DFT results

Calculations on Co$_{2}$O(AsO$_{4}$) (C2/c, monoclinic) with r2SCAN yield a V/N of 11.5 Å^3/atom.
Calculations on Mg3RuO5 (C2/m) with r2SCAN yield a V/N of 10.2 Å^3/atom.
With r2SCAN, we obtain for MgZnBeO$_{3}$ (Pna2$_{1}$, orthorhombic) a V/N of 9.8 Å^3/atom.
Calculations on Zn2InNbN4 (Pmn21) with r2SCAN yield a V/N of 13.2 Å^3/atom.
With r2SCAN, we obtain for V$_{4}$CrB$_{4}$ (I4/mmm, tetragonal) a V/N of 9.4 Å^3/atom.
Calculations on Ir$_{2}$AsO$_{5}$ (Immm, orthorhombic) with r²SCAN+rVV10 yield a V/N of 10.3 Å^3/atom.
Calculations on ZrErSbO₅ (Pca2₁) with r²SCAN+rVV10 yield a V/N of 15.5 Å^3/atom.
Calculations on tiemannite (HgSe) with r²SCAN+rVV10 yield a V/N of 29.0 Å^3/atom. As measured, it has a volume of 28.07 Å³/atom (diffraction).
Calculations on SrYPd$_{2}$Bi$_{3}$ (Pmm2, orthorhombic) with r2SCAN yield a V/N of 27.7 Å^3/atom.
With r²SCAN+U+rVV10, we obtain for BaMnSc$_{2}$S$_{5}$ (Pnnm, orthorhombic) a V/N of 22.2 Å^3/atom.
Calculations on NdYSc$_{2}$O$_{6}$ (P4$_{2}$/nmc, tetragonal) with r2SCAN yield a V/N of 12.7 Å^3/atom.
Calculations on HoCCl$_{6}$ (P2/m, monoclinic) with r²SCAN+rVV10 yield a V/N of 27.4 Å^3/atom.
Calculations on Zn3CoO4 (Pmc21) with r²SCAN+U yield a V/N of 11.8 Å^3/atom.
With r²SCAN+rVV10, we obtain for Sb$_{2}$SiSe$_{7}$ (P31m, trigonal) a V/N of 27.1 Å^3/atom.
With r2SCAN, we obtain for Mn13Pd7Si (Imm2) a V/N of 14.6 Å^3/atom.
With r2SCAN, we obtain for HfW$_{4}$C$_{5}$ (R$\bar{3}$m, rhombohedral) a V/N of 10.7 Å^3/atom.